YLuTa2O8 (I-4) | HSE06+BSE (remark: doubtful) | lowest direct exciton binding energy 1.127 eV | lowest optically allowed excitonic transition energy 5.390 eV | refractive index n at 589 nm with electron-hole interaction 2.094
SbS2 (C2/m) | r²SCAN+D3(BJ) | average volume per atom 23 Å³/atom
HfZr intermetallic (P-6m2), (0001) biaxial strain, ε = +3% | LDA (remark: without LO-TO splitting) | top zone-centre optical mode 153 1/cm
Hf8NiPd intermetallic (P4/mmm) | r²SCAN | density of states within about 0.2 eV of the Fermi energy 0.894 states/eV per atom
LaYSbBi (R3m) | PBEsol | average volume per atom 32 Å³/atom
Mn3B4 (manganese boride) (Immm), (100) biaxial strain, ε = -1.6% | PBEsol | theoretical Eg 0.0 eV [experiment: unstrained Mn3B4 (Immm): band gap 0 eV (metallic, no gap)]
WIrO4 (tungsten iridium oxide) (Cmmm), (100) biaxial strain, ε = +0.5% | PET-OMAD-S (machine-learned potential) | average volume per atom 11 Å³/atom
Ti5Ni3 (P4/mmm) | PBEsol | ΔEf -0.3 eV atom⁻¹
Cu3Au-type SnPd3 | LAK | average volume per atom 17 Å³/atom [experiment: volume 15.61 Å³/atom (diffraction)]
VGe2 (P6222) | optB88-vdW | density of states within about 0.2 eV of the Fermi energy 0.628 states/eV per atom
CsKPdSi2 (cesium potassium palladium silicide) (P3m1), at the lattice parameters of CsRbPdSi2 | HSE06 | theoretical minimum direct band gap 1.005 eV
PdIrNi2Ge2 (palladium iridium nickel germanide) (P-6m2) | MS-B86bl | density of states within about 0.2 eV of the Fermi energy 0.614 states/eV per atom
In3GaN4 (indium gallium nitride) (P3m1) | MACE-MPA-0 (machine-learned potential) | minimum optical phonon frequency ω_min at the Γ point (imaginary modes negative) 67.30 1/cm
CsRbK2Cl4 (P2/m) | HSE06 | ΔEf -2.1 eV atom⁻¹
CeAu2In intermetallic (Fm-3m) | PBEsol | ΔEf -0.6 eV atom⁻¹
C2H8MgN2O4Se2 (P21/c), at p = 8 GPa | r²SCAN+D3(BJ) (remark: doubtful) | harmonic mean of the directional hole effective masses 5.638 m0